Simulation summary

When MgCd4S2Te3 [R3m] is calculated with r2SCAN, the frequency of the lowest Γ-point optical mode (negative values denote imaginary frequencies) is 22.35 cm⁻¹, the Tr(κ_L)/3 at 300 K is 3.401 W m-1 K-1, the κ_ph(300 K) perpendicular to the c axis is 3.817 W m-1 K-1 and the direction-averaged lattice contribution to the thermal conductivity at 300 K with every element isotopically pure is 3.446 W m-1 K-1.
When hexagonal TiHfCSb [P-6m2] is calculated with PET-OMat-S (machine-learned potential), the frequency of the lowest Γ-point optical mode (negative values denote imaginary frequencies) is 60.96 cm⁻¹.
We ran PBEsol on trigonal ordered Rb0.5K0.5ZnAs [P-3m1] and found that its frequency of the lowest Γ-point optical mode (negative values denote imaginary frequencies) is 42.42 cm⁻¹, its Tr(κ_L)/3 at 300 K is 2.954 W m-1 K-1, its κ_ph(300 K) perpendicular to the c axis is 3.853 W m-1 K-1, its κ_L,c(300 K) is 1.156 W m-1 K-1 and its direction-averaged lattice contribution to the thermal conductivity at 300 K with every element isotopically pure is 3.004 W m-1 K-1.
We ran r2SCAN on trigonal Bi2Mg2Ca [P-3m1] (-0.75% biaxial strain in the (0001) plane) and found that its frequency of the lowest Γ-point optical mode (negative values denote imaginary frequencies) is 59.29 cm⁻¹, its Tr(κ_L)/3 at 300 K is 4.971 W m-1 K-1, its κ_ph(300 K) perpendicular to the c axis is 4.968 W m-1 K-1, its κ_L,c(300 K) is 4.979 W m-1 K-1 and its direction-averaged lattice contribution to the thermal conductivity at 300 K with every element isotopically pure is 5.001 W m-1 K-1. Experiment gives unstrained Bi2Mg2Ca (P-3m1) a thermal conductivity of 2.91 W/(m K) (polycrystal, 295 K, less the electrons' part, measured total less Wiedemann-Franz electronic part). Experiment gives unstrained Bi2Mg2Ca (P-3m1) a thermal conductivity of 2.9 W/(m K) (polycrystal, 302 K, less the electrons' part).
When rhombohedral Pb2TlKCl6 [R3] is calculated with LDA (remark: doubtful: it relaxed to a cell whose proportions differ from the given one's by over 8%), the frequency of the lowest Γ-point optical mode (negative values denote imaginary frequencies) is 38.75 cm⁻¹.
We ran PET-OMat-S (machine-learned potential) on Ti2ZnN [R-3m] and found that its frequency of the lowest Γ-point optical mode (negative values denote imaginary frequencies) is 126.8 cm⁻¹.
We ran BEEF-vdW on Pt5Au [P4/mmm] and found that its frequency of the lowest Γ-point optical mode (negative values denote imaginary frequencies) is 41.31 cm⁻¹.
We ran r2SCAN on monoclinic NiGe3Se2Te2 [Cm] (on the lattice of SnGe3Se2Te2) and found that its frequency of the lowest Γ-point optical mode (negative values denote imaginary frequencies) is 33.82 cm⁻¹.